Calculated properties

r2SCAN+SOC gives AuCuSb2 (Amm2) an energy of formation of 0.04 eV per atom.
HSE predicts that CoCuTi2 (Imm2) has an energy of formation of 0.06 eV per atom.
HSE predicts that ScCu4Al (F-43m, no. 216) has a computed band gap of 0.00 eV.
r²SCAN predicts that Tl2SCl6 (Fm-3m, no. 225) has a computed band gap of 2.24 eV.
r²SCAN gives V4RhAu3 (I4/mmm, no. 139) (on the lattice of Ta4RhAu3) (remark: doubtful: the cells may be in different spin or electronic states, so their differences needn't come from the stated change) a lowest optical phonon at the zone centre (negative if imaginary) of -50.45 cm⁻¹.
HSE gives ZrTaO4F (P2221, no. 17) a volume of 13.2 Å³ per atom.
rev-vdW-DF2 predicts that copper indium sulfide (Pmn21, no. 31) has a volume of 21.9 Å³ per atom. In the lab, CuInS2 (I-42d) shows a volume of 21.22 Å³/atom (diffraction).
Stillinger-Weber (force field) predicts that Zn6HgS6Se (R3m, no. 160) has a lowest optical phonon at the zone centre (negative if imaginary) of 30.16 cm⁻¹.
GGA-PBEsol predicts that Cs4TlBr5 (I4, no. 79) has a shear modulus (Hill average) of 5.59 GPa, a Young's modulus (Hill average) of 14.61 GPa, an elastic constant C11 of 27.90 GPa, an elastic constant C12 of 7.93 GPa and an elastic constant C13 of 4.13 GPa.
GGA-PBEsol gives PtSn3S7Se (R3m, no. 160) an elastic constant C13 of 21.59 GPa, an elastic constant C33 of 103.8 GPa, an elastic constant C44 of 27.24 GPa, a Poisson's ratio (Hill average) of 0.231, a longitudinal speed of sound in a polycrystal of 3.913 km/s and a transverse speed of sound in a polycrystal of 2.316 km/s.
GGA-PBEsol gives Sr2MgP2 (Cmc21, no. 36) a volume of 26.1 Å³ per atom.
r²SCAN predicts that NbTiB4 (P6/mmm) has a resistivity at 300 K of 5.9 μΩ cm.
optB88-vdW gives HfZrTiSe6 (P312) (remark: doubtful: the gap is so narrow that the bands may be crossed or inverted) a computed band gap of 0.08 eV.
CAM-B3LYP+SOC predicts that BaCa3Te4 (P4/mmm, no. 123) has a computed band gap of 4.58 eV.
PET-OMat-S (machine-learned potential) predicts that InGa2Al2As5 (R3m) has a bulk modulus of 59 GPa.
r²SCAN predicts that SrMg3S4 (P4/mmm) has an energy of formation of -1.76 eV per atom.
GGA-PBEsol gives ScIn3O6 (P-6m2, no. 187) a hole mass (harmonic mean over directions) of 1.542 m_e, a shear modulus (Hill average) of 54.79 GPa, a Young's modulus (Hill average) of 147.6 GPa, an elastic constant C11 of 252.8 GPa and an elastic constant C12 of 171.0 GPa.
MACE-MPA-0 (machine-learned potential) gives Sn9Si (I-4, no. 82) a bulk modulus of 38 GPa.
HSE gives BaLaMnO4 (I4mm, no. 107) a net moment of 0.57 μB per atom.
r²SCAN predicts that Hf4RhAu (P4/mmm, no. 123) has a density of states within about 0.4 eV of the Fermi level of 0.562 states/eV per atom.
GGA-PBEsol predicts that ZrMoTi2Si4 (Pm, no. 6) has a density of states within about 0.2 eV of the Fermi level of 0.621 states/eV per atom, a shear modulus (Hill average) of 95.64 GPa, a Young's modulus (Hill average) of 241.5 GPa, a Poisson's ratio (Hill average) of 0.263, a longitudinal speed of sound in a polycrystal of 7.379 km/s and a transverse speed of sound in a polycrystal of 4.185 km/s.
r²SCAN gives Li2IrSb (F-43m, no. 216) a density of 9.059 g/cm³, a mean distance to the nearest neighbour of 2.692 Å, a lattice constant a of 6.218 Å and a mean distance from the Ir site to its 8 nearest neighbours of 2.692 Å.
B3PW91 predicts that indium(III) telluride (I41md, no. 109) has a volume of 43.3 Å³ per atom. Experiment gives In2Te3 (F-43m) a volume of 35.18 Å³/atom (diffraction).
HSE gives Ti2GaN (R3m, no. 160) (remark: doubtful: it includes the strain energy of another functional's geometry) an energy of formation of -1.27 eV per atom.